Simulation summary

With hybrid DFT (HSE06), we obtain for GaAl3N4 (Imm2) a theoretical Eg (direct) of 4.005 eV. As measured, GaAl3N4 (alloy, P63mc) has a band gap of 5.2 eV (film, doped, 295 K, photoluminescence).